Computed values

Compound, Symmetry, System, Method, Remark, Computed min. direct gap [eV], lab value
cubic perovskite lanthanum aluminate, -, -, HSE06@PBE, -, 5.350, "LaAlO3 (perovskite, R-3c): band gap = 5.6 eV"
T2-MgAl2C2, P-3m1, -, revPBE, -, 2.920, -
rhombohedral yttrium orthoaluminate (YAlO3), "R-3, #148", at a pressure of 8 GPa, mBJ, -, 6.459, -
cubic cesium lead iodide, -, -, AM05, -, 1.353, -
monoclinic GeSiO4, "C2, #5", same cell size and shape as SnSiO4, HSE06@PBE, -, 5.694, -
orthorhombic B2NP, "Cmm2, #35", at a pressure of 3 GPa, GFN1-xTB (tight binding), -, 1.072, -
hexagonal MgY2Te4 (magnesium yttrium telluride), "P-6m2, #187", -1% biaxial strain parallel to (0001), r2SCAN meta-GGA, -, 1.339, -
trigonal YScAlN3 (yttrium scandium aluminum nitride), "P3m1, #156", -, DFT-LDA, -, 1.376, -
trigonal Sc2GaN3 (scandium gallium nitride), "P-3m1, #164", same cell size and shape as Sc2AlN3, HSE03, -, 2.174, -
trigonal Al5BN6, "P3m1, #156", -, WC, -, 4.297, -
rhombohedral germanium monosulfide (GeS), "R3m, #160", -, r2SCAN meta-GGA, doubtful: it relaxed to a cell whose proportions differ from the given one's by over 8%, 0.649, "GeS (Pnma): smallest direct gap = 1.6 eV (single crystal, room-temperature absorption)"
hexagonal gallium(III) selenide (Ga2Se3), "P6122, #178", at a pressure of 4.5 GPa, PBE+D3, -, 1.229, "Ga2Se3 (α, sphalerite, F-43m) at ambient pressure: smallest direct gap = 2.1 eV"